Computed values

compound & space group & method & remark & bulk modulus B [GPa] & lab value \\
\hline
Yb$_2$Ti$_2$O$_7$ & Fd-3m, #227 & revPBE+D3 & - & 178 & bulk modulus = 219 GPa (high-pressure X-ray diffraction) \\
CsCl-type CsI & - & MS2 & - & 12 & bulk modulus = 13 GPa (cubic, polycrystal, 293 K) \\
forsterite (Mg$_2$SiO$_4$) & - & HSE06+D3 & - & 140 & bulk modulus = 129.5 GPa (forsterite) \\
wolframite InTaO$_4$ & - & revPBE & - & 159 & bulk modulus = 179 GPa (powder, X-ray diffraction under pressure) \\
chalcopyrite CuInTe$_2$ & - & revPBE & - & 38 & bulk modulus = 45 GPa (at room temperature) \\
cubic Laves phase YAl$_2$ & - & vdW-DF3-opt2 & - & 83 & bulk modulus = 80 GPa \\
NaCl-type CsF & - & vdW-DF-cx & - & 23 & bulk modulus = 23.5 GPa (NaCl structure, 298 K, adiabatic) \\
kagome-staircase Ni$_3$V$_2$O$_8$ & - & B3LYP & - & 133 & bulk modulus = 139 GPa (kagome staircase, orthorhombic, 298 K, third-order Birch-Murnaghan fit, hydrostatic data up to 7.6 GPa, synchrotron powder XRD) \\
rock salt AgCl & - & vdW-DF2 & - & 38 & bulk modulus = 44 GPa (adiabatic) \\
211 MAX phase Nb$_2$AlC & - & vdW-DF3-opt2 & - & 181 & bulk modulus = 165 GPa (polycrystal, ultrasonic speeds of sound) \\
γ'-MoC & P6$_3$/mmc, #194 & LDA & - & 373 & - \\
orthorhombic Al$_2$W$_3$O$_{12}$ & - & LDA, Reuss's bound, as under hydrostatic pressure & - & 45 & - \\
chalcopyrite CdSnAs$_2$ & I-42d, #122 & HSEsol & - & 60 & - \\
CsCl-type TiNi & - & r2SCAN+D3 & - & 181 & bulk modulus = 140 GPa (B2) \\
portlandite (Ca(OH)$_2$) & - & vdW-DF3-opt2, Reuss's bound, as under hydrostatic pressure & - & 36 & bulk modulus = 33 GPa \\
Ta$_4$AlC$_3$ MAX phase & - & HSE06 & - & 254 & bulk modulus = 261 GPa (powder, anvil cell compression) \\
half-Heusler TiCoSb & - & r2SCAN0 & - & 72 & - \\
rutile ZnF$_2$ & - & AM05 & - & 104 & bulk modulus = 105.2 GPa (adiabatic) \\
PbBi2S4 & Pnma & r2SCAN0, Reuss's bound, as under hydrostatic pressure & it relaxed far from the starting structure & 23 & bulk modulus = 51 GPa (galenobismutite, single crystal, third-order Birch-Murnaghan fit to 20.9 GPa, X-ray diffraction under pressure) \\
skutterudite IrAs$_3$ & - & BEEF-vdW & - & 118 & bulk modulus = 150 GPa (skutterudite) \\
Ba2YCu4O8 & Cmmm & PET-OMat, Reuss's bound at 300 K, on a structure that the potential relaxed and DFT didn't & - & 86 & bulk modulus = 118 GPa (powder, neutron diffraction) \\
B1 LiCl & - & vdW-DF2 & - & 33 & bulk modulus = 29.9 GPa (ultrasonic) \\
YbTe & Fm-3m & HSE06+D3 & - & 44 & bulk modulus = 46 GPa (298 K) \\
Pb3Bi2S6 & Cmcm & rev-vdW-DF2 & - & 53 & - \\